With PET-OMat-S (machine-learned potential), we obtain for AuInSn3 (Cc, monoclinic) (-0.5% uniaxial strain along [001]) an atomic volume of 26 Å3/atom.
With DFT-PBEsol, we obtain for MgGeTi2O6 (R3) (+3% biaxial strain in the (11-20) plane) (remark: doubtful) a direction-averaged hole mass mh (harmonic mean) of 4.956 mₑ.
Calculations on Ge3Si7 (I-4m2) with GFN1-xTB (tight binding) (remark: without LO-TO splitting) yield an ω_max(Γ) of 438 cm^-1. As measured, Ge3Si7 (alloy, Fd-3m) has a highest zone-centre phonon of 499 cm⁻¹ (film, Raman).
With rev-vdW-DF2, we obtain for NbMoSe3Te (P3m1) a heat of formation of -0.6 eV atom⁻¹.
With PET-OMAD-S (machine-learned potential), we obtain for NbV4Si3 (I4/mcm) (+2.4% biaxial strain in the (001) plane) an elastic strain energy of 18.97 meV/atom and a direction-averaged in-plane stress σip (positive for tension) of 9.082 GPa.
With revTPSS, we obtain for rutile SnO2 (+1.6% biaxial strain in the (001) plane, other dimensions held) an effective mass of electrons of 0.16 mₑ. In the lab, unstrained SnO2 (P42/mnm) shows an electron mass of 0.3 m_e (density-of-states).
With DFT-PBEsol, we obtain for MnWO4 (Cmmm) (spins ferromagnetic) a magnetic moment per atom of 0.7 μB/atom.
Calculations on GaB7P8 (Pmm2, orthorhombic) with HSE06@PBE yield a computed band gap Eg of 0.9 eV.
With DFT (LDA), we obtain for CrMnSe2 (Imm2, orthorhombic) (remark: doubtful: it includes the strain energy of another functional's geometry) a heat of formation of 0.0 eV atom⁻¹.
Calculations on R8 Si (R-3, rhombohedral) (at 7.5 GPa) with DFT-PBE yield a volume strain εV of -7.672 %.
With DFT (LDA), we obtain for SnMoS4 (P-6m2) (-0.75% biaxial strain in the (0001) plane) (remark: without LO-TO splitting) an ω_max(Γ) of 438 cm^-1.
Calculations on K6Si2O7 (P21/c) (+2.4% uniaxial strain along [010], other dimensions held) with PET-OMAD-S (machine-learned potential) yield an elastic strain energy of 2.310 meV/atom and a uniaxial normal stress (compression negative) of 1.769 GPa.
With PBE0@PBE, we obtain for Pb2SnHfO6 (R3m, rhombohedral) a computed lowest direct bandgap of 5.272 eV.
With r2SCAN+rVV10, we obtain for BiO2 (P42/mnm, tetragonal) (started as rutile) a heat of formation of -1.1 eV atom⁻¹.
With PET-OMat-S (machine-learned potential), we obtain for Ta2Mo3Co3 (Amm2, orthorhombic) a heat of formation of 0.1 eV atom⁻¹.
With DFT-PBE, we obtain for SrCoOS (Pmmm, orthorhombic) (at 4 GPa) an atomic volume of 17 Å3/atom.